First-principles data

## wurtzite InN, +1.5% equibiaxial strain in (0001)
PBE0 results
remark: doubtful: the step to a band edge, which was taken from another method's bands, may not hold here
theoretical VBM–CBM gap: 1.10 eV
experimental value: unstrained InN (P63mc): band gap = 0.67 eV

## AuCoO₂ (space group No. 194), -0.75% [0001] uniaxial strain
MS-PBEl results
mean atomic volume: 11.0 Å³ per atom

## AsS (space group No. 15), at a pressure of 3 GPa
LDA results
remark: doubtful
CBM effective mass: 0.68 m_e

## Sc₄IrCu₂Zn (space group No. 166)
HSE06 results
ΔH_f: -0.58 eV atom⁻¹

## FeRh2Al4 (space group I4/mmm)
r2SCAN-L results
mean atomic volume: 14.2 Å³ per atom

## Mg₂V₂O₇ (space group No. 2), -1.5% equibiaxial strain in (001)
HSE06 results
unit-cell edge length a: 4.847 Å
cell parameter along the b axis: 5.346 Å
lattice parameter c: 10.82 Å
D_calc: 3.296 g/cc
⟨d_NN⟩: 1.738 Å
shortest O nearest-neighbour distance: 1.613 Å
experimental value: Mg2V2O7 (triclinic, P-1): a = 4.93, b = 5.42, c = 10.679 Å (powder XRD, on the paper's own axes); unstrained Mg2V2O7 (triclinic, P-1): density = 3.1 g/cm³

## Sr₂Cr₂O₅ (space group No. 47), magnetic ordering: ferromagnetic
LDA results
ΔH_f: -2.75 eV atom⁻¹

## CsBrF6 (space group R-3m)
HSE06 results
remark: doubtful: two programs disagree under PBEsol
unit-cell edge length a: 5.863 Å

## NbGeO4 (space group I-4)
HSE06 results
lowest zone-centre optic mode frequency (negative when imaginary): 97.61 cm⁻¹

## Pb4MnSe2Te3 (space group I4mm), -2.4% biaxial strain in the (001) plane
HSE06 results
remark: not the ground state
net magnetization: 0.50 μB/atom

## Nb4O5 (space group I4/m)
r2SCAN results
ΔH_f: -2.16 eV atom⁻¹

## TaPtSe₄ (space group No. 164), ordered, space group P3̄m1, 50% unlike pairs
r2SCAN+D3(BJ) results
ΔH_f: -0.58 eV atom⁻¹